According to N12-SX, Ca6Se3S2 (C2/m) has a calculated smallest direct gap of 1.062 eV.
According to HSE06, Li3TaO4 (lithium orthotantalate) (C2/m) ((001) plane strained biaxially by +2%, remaining dimensions unchanged) has a calculated smallest direct gap of 4.065 eV. Measurements on unstrained Li3TaO4 (alloy, Fm-3m) find a smallest direct gap of 4.95 eV (diffuse reflectance).
At the DD-RSH-CAM level, Al3P2As (I-4m2) ((001) plane strained biaxially by +1%) shows a calculated smallest direct gap of 2.675 eV.
At the r²SCAN+rVV10 level, CdZn3S2Se2 (R3m) (cell parameters taken from MgZn3S2Se2) shows a calculated smallest direct gap of 1.355 eV.
According to PBEsol, ordered Mg0.5Zn0.5Se (P3m1) (under uniaxial strain of -3% in the [0001] direction, other dimensions fixed) has a calculated smallest direct gap of 1.584 eV.
At the DD-PBE0 level, half-Heusler HfPtGe (F-43m) (uniaxial [001] strain of +2.4%) shows a calculated smallest direct gap of 1.424 eV.
At the DD-RSH-CAM level, ordered Hg0.25Zn0.75Se (R3m) (cell parameters taken from HgZn3S4) shows a calculated smallest direct gap of 1.945 eV.
According to r²SCAN+D3(BJ), LiYSSe (R3m) has a calculated smallest direct gap of 3.189 eV.